DFT results

monoclinic ordered In0.5Ga0.5Se (space group Cm, monoclinic) by PBE+D3(BJ) => lattice constant a 11.14 Å, lattice constant b 3.967 Å, density 5.783 g/cm³, mean distance to the nearest neighbour 2.577 Å, β of the conventional cell 109.8 °, mean distance from Ga to its 4 nearest neighbours 2.553 Å
Ni2SbPS6 (space group P31m), Cu substituting for Ni, 16.7% Cu by rev-vdW-DF2 => lattice constant a 5.943 Å, lattice constant c 6.238 Å, mean distance from the doped site to its 6 nearest neighbours 2.458 Å, change in volume per atom 0.402 %
W2V2S7Se (space group Pm), Cl substituting for S (site 4 of 7), 7.14% Cl by PBE+D3(BJ) => lattice constant a 5.488 Å, lattice constant b 3.163 Å, lattice constant c 11.94 Å, mean distance from the doped site to its 3 nearest neighbours 2.417 Å, change in volume per atom 0.016 %
CuPt-ordered Ga2AsSb (space group R3m), Sn substituting for Sb, 14.3% Sn by PBE => lattice constant a 4.223 Å, lattice constant c 20.95 Å, mean distance from the doped site to its 4 nearest neighbours 2.619 Å, change in volume per atom -0.004 %
rhombohedral Bi2ITe (space group R-3m, rhombohedral), P replacing Te, 1 out of 8 by r2SCAN+D3(BJ) => lattice constant a 4.338 Å, lattice constant c 54.81 Å, mean distance from the doped site to its 3 nearest neighbours 2.730 Å, change in volume per atom -2.701 %
monoclinic Mo2Se3Te5W2 (space group Cm, monoclinic), Sb replacing Te (site 5 of 5), 10% Sb doping by PBE+D3(BJ) => lattice constant a 27.15 Å, lattice constant b 3.409 Å, lattice constant c 5.910 Å, mean distance from the doped site to its 3 nearest neighbours 2.752 Å, change in volume per atom -1.250 %
scheelite LaNbO4 by PBEsol => lattice constant a 5.368 Å, lattice constant c 11.49 Å, density 5.937 g/cm³, mean distance to the nearest neighbour 1.969 Å, mean distance from La to its 8 nearest neighbours 2.483 Å [measured: LaNbO4 (monoclinic, C2/c): density = 5.906 g/cm³ (powder, X-ray density, XRD unit cell)]
rhombohedral ordered Hf0.75Ti0.25N (space group R-3m, rhombohedral), C replacing N (next to 6 Hf), 1 out of 16 by PBE => lattice constant a 3.177 Å, lattice constant c 30.86 Å, mean distance from the doped site to its 6 nearest neighbours 2.252 Å, change in volume per atom 0.503 %
monoclinic ordered Ga0.875Al0.125As (space group Cm, monoclinic) by PBE => lattice constant a 14.12 Å, lattice constant b 8.151 Å, lattice constant c 7.058 Å, β of the conventional cell 109.5 °
orthorhombic Cu2Ni (space group Immm, orthorhombic) by r2SCAN => lattice constant a 2.501 Å, lattice constant b 3.537 Å, lattice constant c 7.508 Å
triclinic O2Si (space group P1, triclinic), N replacing O (site 5 of 8), 6.25% N doping by PBEsol => lattice constant a 4.956 Å, lattice constant b 7.080 Å, lattice constant c 7.186 Å, mean distance from the doped site to its 2 nearest neighbours 1.688 Å, change in volume per atom 0.830 %
rhombohedral Si2TaZr (space group R-3m, rhombohedral), Ti replacing Zr, 1 out of 7 by r2SCAN => lattice constant a 3.701 Å, lattice constant c 18.19 Å, mean distance from the doped site to its 6 nearest neighbours 2.587 Å, change in volume per atom -1.203 %
monoclinic ordered WGe0.5Si1.5 (space group P2/m, monoclinic), Zn replacing Ge, 1 out of 4 by r2SCAN => lattice constant a 4.578 Å, lattice constant b 4.570 Å, lattice constant c 7.926 Å, mean distance from the doped site to its 10 nearest neighbours 2.653 Å, change in volume per atom -0.129 %
orthorhombic HfO4Si (space group Cmmm, orthorhombic) by PBE => lattice constant a 6.372 Å, lattice constant b 6.563 Å, lattice constant c 2.971 Å, density 7.231 g/cm³, mean distance to the nearest neighbour 1.862 Å, mean distance from Si to its 6 nearest neighbours 1.855 Å [measured: HfO4Si (zircon type (hafnon), I41/amd): density = 6.97 g/cm³ (synthetic)]
W3MoSi8 (space group P2/m) by PBEsol => lattice constant a 4.516 Å, lattice constant b 4.525 Å, lattice constant c 7.833 Å, β of the conventional cell 90.14 °
InGa3AlSb5 (space group Cm), Te substituting for Sb (next to 1 Ga and 3 In), 1 in 15 by PBE => lattice constant a 7.784 Å, lattice constant b 4.478 Å, mean distance from the doped site to its 4 nearest neighbours 2.888 Å, change in volume per atom 0.824 %
rhombohedral AgCrS2 (space group R3m, rhombohedral) by PBEsol => lattice constant a 3.475 Å, lattice constant c 19.99 Å [measured: a = 3.499, c = 20.549 Å (trigonal layered R3m, ceramic, 300 K, powder XRD)]
rhombohedral ordered K0.5Na0.5F (space group R-3m, rhombohedral) by PBEsol => lattice constant a 3.499 Å, lattice constant c 17.42 Å, density 2.700 g/cm³, mean distance to the nearest neighbour 2.440 Å, shortest distance between two atoms 2.388 Å
monoclinic GeN4Si2 (space group Pm, monoclinic), O replacing N (site 6 of 8), 1 out of 16 by PBE => lattice constant a 7.800 Å, lattice constant b 2.979 Å, lattice constant c 7.942 Å, mean distance from the doped site to its 3 nearest neighbours 1.888 Å, change in volume per atom 0.704 %
trigonal MoS3TeW (space group P3m1, trigonal) by r2SCAN+D3(BJ) => lattice constant a 3.250 Å, lattice constant c 12.81 Å
cubic ordered In0.75Ga0.25N (space group P-43m, cubic), Pb replacing In, 1 out of 12 by PBEsol => lattice constant a 4.877 Å, mean distance from the doped site to its 4 nearest neighbours 2.211 Å, change in volume per atom 1.289 %
rhombohedral CdHgSSe (space group R3m, rhombohedral), Cu replacing Cd, 14.3% Cu doping by PBE => lattice constant a 4.255 Å, lattice constant c 21.12 Å, mean distance from the doped site to its 4 nearest neighbours 2.381 Å, change in volume per atom -2.860 %
Hf2Ta3NbC6 (space group Pm), O substituting for C (site 2 of 6), 1 in 12 by r2SCAN => lattice constant a 5.552 Å, lattice constant b 3.201 Å, lattice constant c 7.804 Å, mean distance from the doped site to its 6 nearest neighbours 2.365 Å, change in volume per atom 0.097 %
Hf4C3N (space group R-3m), O substituting for C (site 2 of 2), 1 in 12 by PBEsol => lattice constant a 3.235 Å, lattice constant c 31.66 Å, mean distance from the doped site to its 6 nearest neighbours 2.329 Å, change in volume per atom -0.522 %
tetragonal Ag6InSn (space group P4/mmm, tetragonal), As replacing Sn, 1 out of 4 by PBE => lattice constant a 4.252 Å, lattice constant c 8.422 Å, mean distance from the doped site to its 12 nearest neighbours 2.980 Å, change in volume per atom -0.822 %
tetragonal CuSi2Zr (space group P4/nmm, tetragonal), Hf replacing Zr, 25% Hf doping by r2SCAN => lattice constant a 3.681 Å, lattice constant c 9.072 Å, mean distance from the doped site to its 12 nearest neighbours 2.854 Å, change in volume per atom -0.662 %
Ge (space group R-3m), under +1.6% of biaxial strain in the (111) plane by PBE => lattice constant a 4.141 Å, lattice constant c 9.926 Å
CNb2P MAX phase, As replacing P, 1 out of 8 by r2SCAN => lattice constant a 3.311 Å, lattice constant c 11.58 Å, mean distance from the doped site to its 6 nearest neighbours 2.631 Å, change in volume per atom 0.687 %
monoclinic C3Hf2N3Ti4 (space group Cm, monoclinic), Fe replacing Ti (site 1 of 4), 25% Fe doping by r2SCAN => lattice constant a 15.82 Å, lattice constant b 3.106 Å, lattice constant c 5.362 Å, mean distance from the doped site to its 6 nearest neighbours 2.151 Å, change in volume per atom -2.393 %
hexagonal N3NbTa2 (space group P-6, hexagonal), W replacing Nb, 1 out of 6 by PBE => lattice constant a 5.229 Å, lattice constant c 2.920 Å, mean distance from the doped site to its 6 nearest neighbours 2.157 Å, change in volume per atom -0.304 %
cubic ordered Zr0.25Ti0.75N (space group Pm-3m, cubic), Hf replacing Zr, 1 out of 4 by r2SCAN => lattice constant a 4.344 Å, mean distance from the doped site to its 6 nearest neighbours 2.151 Å, change in volume per atom -0.379 %
hexagonal MgSe2 (space group P6_3/mmc, hexagonal), Br replacing Se, 1 out of 16 by r2SCAN => lattice constant a 4.157 Å, lattice constant c 10.03 Å, mean distance from the doped site to its nearest neighbour 2.711 Å, change in volume per atom 1.291 %